Simulation summary

formula  symmetry  theory  remark  result  experiment
AgBe2GaS4  I-42m, tetragonal  HSE06  -  calculated least direct gap 3.62 eV  -
CrIn3O6  R-3, rhombohedral  HSE06  -  calculated least direct gap 3.03 eV  -
Al2InN3  Cmc21, orthorhombic  r²SCANh  -  calculated least direct gap 2.69 eV; calculated band gap with spin-orbit coupling 2.69 eV; density 4.93 g/cm³; energy above competing phases 72 meV/atom  -
S2Sb2Te  R-3m, rhombohedral  HSE06+D3  -  calculated least direct gap 1.21 eV; calculated band gap with spin-orbit coupling 1.03 eV; density 5.65 g/cm³; energy above competing phases 115 meV/atom  -
Al2BiNdO6  R3, rhombohedral  HSE06  4f levels left out  calculated least direct gap 4.43 eV  -
Al2GeTe  I-42d  HSE06+D3  -  calculated least direct gap 1.56 eV; density 4.10 g/cm³; energy above competing phases 25 meV/atom  -
Ag2GeMgTe4  I-4, tetragonal  HSE06  -  calculated least direct gap 1.09 eV  -
BaBeFO4P  Cc, monoclinic  HSE06  -  calculated least direct gap 8.34 eV; calculated band gap with spin-orbit coupling 8.11 eV  -
CsGdSe4  P4/nbm, tetragonal  HSE06  -  calculated least direct gap 2.01 eV  -
Cs2NaTbCl6  Fm-3m  HSE06  4f levels left out  calculated least direct gap 6.55 eV  -
2H-tungsten diselenide  P63/mmc, hexagonal  HSE06  -  calculated least direct gap 1.93 eV  smallest direct gap = 1.62 eV (spectroscopic ellipsometry)
zinc-blende magnesium oxide  -  HSE06  -  calculated least direct gap 5.27 eV; density 2.82 g/cm³; energy above competing phases 132 meV/atom  MgO (Fm-3m): band gap = 7.8 eV (direct); MgO (periclase, Fm-3m): density = 3.56 g/cm³ (synthetic)
Ba3Si6O12N2  P-3  HSE06  -  calculated least direct gap 6.58 eV; density 4.15 g/cm³; energy above competing phases -6 meV/atom  -
chalcopyrite AgAlS2  I-42d  HSE06+D3  -  calculated least direct gap 3.29 eV; calculated band gap with spin-orbit coupling 3.28 eV; density 4.03 g/cm³; energy above competing phases -47 meV/atom  band gap = 3.13 eV (single crystal, room-temperature gap), density = 3.94 g/cm³ (chalcopyrite)
CdV2O6 (cadmium metavanadate)  C2/m, monoclinic  HSE06  -  calculated least direct gap 4.29 eV; density 3.97 g/cm³; energy above competing phases -16 meV/atom  density = 4280 kg/m³, or 4.28 g/cm³
BiNaTe2  R-3m, rhombohedral  HSE06  -  calculated least direct gap 1.86 eV; calculated band gap with spin-orbit coupling 0.76 eV  -
NaScSnO4  Pmc21  HSE06  -  calculated least direct gap 4.67 eV; calculated band gap with spin-orbit coupling 4.56 eV  -
ordered Mg0.5Zn0.5Te0.5Se0.5  P3m1, trigonal  HSE06  -  calculated least direct gap 2.54 eV; calculated band gap with spin-orbit coupling 2.25 eV  -
C4N6  Cmce  HSE06  -  calculated least direct gap 3.10 eV  -
O6ScV2  Cm, monoclinic  r²SCANh  -  calculated least direct gap 1.72 eV; density 4.02 g/cm³; energy above competing phases 55 meV/atom  -
F5LiZn2  C2/c, monoclinic  HSE06  -  calculated least direct gap 6.87 eV  -
Bi2O6Sr  P-31m, trigonal  HSE06+D3  -  calculated least direct gap 3.15 eV; density 7.22 g/cm³; energy above competing phases 45 meV/atom  -
Sr3(BO3)2 (strontium orthoborate)  R-3c, rhombohedral  HSE06  -  calculated least direct gap 6.22 eV; density 4.22 g/cm³; energy above competing phases -72 meV/atom  -
Ba6O8Th  Fm-3m, cubic  HSE06  -  calculated least direct gap 4.09 eV; calculated band gap with spin-orbit coupling 3.86 eV  -